Simulation summary

1. Ga2GeTe in I-42d, temperature: 300: DFT-HSE06 lattice thermal conductivity along c at 300 K by the Boltzmann equation in HSE06 8.80 W/(m K)
2. rhodium diarsenide in P2$_1$/c, temperature: 300: DFT-HSE06 lattice thermal conductivity along c at 300 K by the Boltzmann equation in HSE06 34.59 W/(m K)
3. La$_3$AlO$_6$ in Cmc2$_1$, temperature: 300: DFT-HSE06 lattice thermal conductivity along c at 300 K by the Boltzmann equation in HSE06 3.72 W/(m K)
4. BeAl$_2$SiN$_4$ in Pc, temperature: 300, grain: 20: DFT-HSE06 lattice thermal conductivity along c at 300 K by the Boltzmann equation in HSE06 121.53 W/(m K)
5. yttrium oxyselenide in P$\bar{3}$m1, temperature: 300: DFT-HSE06 lattice thermal conductivity along c at 300 K by the Boltzmann equation in HSE06 12.86 W/(m K)
6. La$_2$SnO$_5$ in Pnma, temperature: 300: DFT-HSE06 lattice thermal conductivity along c at 300 K by the Boltzmann equation in HSE06 3.58 W/(m K), rise in the lattice thermal conductivity in HSE06 at 300 K with one isotope of each element 0.29 %
7. chalcopyrite cadmium tin diphosphide, temperature: 300: DFT-HSE06 lattice thermal conductivity along c at 300 K by the Boltzmann equation in HSE06 20.42 W/(m K); vs observed: thermal conductivity 14 W/(m K) (chalcopyrite, 300 K)
8. AgIn$_2$AsTe$_2$ in I$\bar{4}$m2, temperature: 300: DFT-HSE06 lattice thermal conductivity along c at 300 K by the Boltzmann equation in HSE06 1.76 W/(m K)
9. Ag2MgSiTe4 in I-4, #82, temperature: 300: DFT-HSE06 lattice thermal conductivity along c at 300 K by the Boltzmann equation in HSE06 1.19 W/(m K)
10. Zn$_3$BeTe$_4$ in P$\bar{4}$3m, temperature: 300: DFT-HSE06 lattice thermal conductivity along c at 300 K by the Boltzmann equation in HSE06 15.05 W/(m K)
11. Sr2ScSbO6 in P21/c, temperature: 300: DFT-HSE06 lattice thermal conductivity along c at 300 K by the Boltzmann equation in HSE06 3.53 W/(m K)
12. Sr$_2$P$_2$Se$_6$ in P2$_1$/c, temperature: 300: DFT-HSE06 lattice thermal conductivity along c at 300 K by the Boltzmann equation in HSE06 1.07 W/(m K)
13. Mg3ZnS4 in Pmn21, temperature: 300: DFT-HSE06 lattice thermal conductivity along c at 300 K by the Boltzmann equation in HSE06 14.43 W/(m K)
14. BiSbTe3 in R3m, temperature: 300: HSE06+D3 lattice thermal conductivity along c at 300 K by the Boltzmann equation in HSE06 1.24 W/(m K); vs observed: BiSbTe3 (R-3m): thermal conductivity 1 W/(m K) (lattice part, p-type)
15. 1T-HfS2 in P-3m1, temperature: 300: HSE06+D3 lattice thermal conductivity along c at 300 K by the Boltzmann equation in HSE06 4.54 W/(m K)
16. MgAgAs-type hafnium nickel stannide, temperature: 300: DFT-HSE06 lattice thermal conductivity along c at 300 K by the Boltzmann equation in HSE06 18.84 W/(m K); vs observed: thermal conductivity 7 W/(m K) (MgAgAs type, 298 K, approximate value)
17. Ag2CdGeS4 in Pmn21, temperature: 300: DFT-HSE06 lattice thermal conductivity along c at 300 K by the Boltzmann equation in HSE06 1.22 W/(m K)
18. Ga$_4$GeSb$_2$Te in I$\bar{4}$2m, temperature: 300, grain: 2: DFT-HSE06 lattice thermal conductivity along c at 300 K by the Boltzmann equation in HSE06 12.04 W/(m K)
19. ZnBeO2 in Pna21, temperature: 300: DFT-HSE06 lattice thermal conductivity along c at 300 K by the Boltzmann equation in HSE06 23.82 W/(m K)
20. YZnPO in R-3m, temperature: 300: DFT-HSE06 lattice thermal conductivity along c at 300 K by the Boltzmann equation in HSE06 6.00 W/(m K)
21. rhombohedral perovskite praseodymium orthoaluminate, temperature: 300: DFT-HSE06 lattice thermal conductivity along c at 300 K by the Boltzmann equation in HSE06 9.93 W/(m K)
22. cubic spinel zinc gallium oxide, temperature: 300, grain: 20: DFT-HSE06 lattice thermal conductivity along c at 300 K by the Boltzmann equation in HSE06 23.34 W/(m K); vs observed: thermal conductivity 19.46 W/(m K) (polycrystal, 295 K)
23. monocalcium dialuminate in C2/c, temperature: 300: DFT-HSE06 lattice thermal conductivity along c at 300 K by the Boltzmann equation in HSE06 11.83 W/(m K)
24. cubic scandium sesquioxide, temperature: 300: DFT-HSE06 lattice thermal conductivity along c at 300 K by the Boltzmann equation in HSE06 14.20 W/(m K); vs observed: thermal conductivity 18 W/(m K) (single crystal, undoped)
25. CuHgInTe$_3$ in Cm, temperature: 300: DFT-HSE06 lattice thermal conductivity along c at 300 K by the Boltzmann equation in HSE06 1.84 W/(m K)
26. CuIn$_2$PSe$_2$ in I$\bar{4}$m2, temperature: 300: DFT-HSE06 lattice thermal conductivity along c at 300 K by the Boltzmann equation in HSE06 6.14 W/(m K)
27. ZnBeSe$_2$ in P$\bar{4}$m2, temperature: 300: DFT-HSE06 lattice thermal conductivity along c at 300 K by the Boltzmann equation in HSE06 18.64 W/(m K)
28. CuAlSnSe$_4$ in I$\bar{4}$, temperature: 300: DFT-HSE06 lattice thermal conductivity along c at 300 K by the Boltzmann equation in HSE06 5.94 W/(m K)
29. MgCd$_2$Te$_3$ in Imm2, temperature: 300: DFT-HSE06 lattice thermal conductivity along c at 300 K by the Boltzmann equation in HSE06 5.38 W/(m K)
30. chalcopyrite CuInSe2 in I-42d, temperature: 300: DFT-HSE06 lattice thermal conductivity along c at 300 K by the Boltzmann equation in HSE06 7.27 W/(m K); vs observed: thermal conductivity 3.7 W/(m K) (chalcopyrite, 300 K)
31. chalcopyrite zinc tin diphosphide, temperature: 300: DFT-HSE06 lattice thermal conductivity along c at 300 K by the Boltzmann equation in HSE06 38.90 W/(m K); vs observed: thermal conductivity 4.2 W/(m K) (polycrystal, 300 K, flash thermal diffusivity)
32. CuHg2AlTe4 in I-4, temperature: 300: DFT-HSE06 lattice thermal conductivity along c at 300 K by the Boltzmann equation in HSE06 1.63 W/(m K)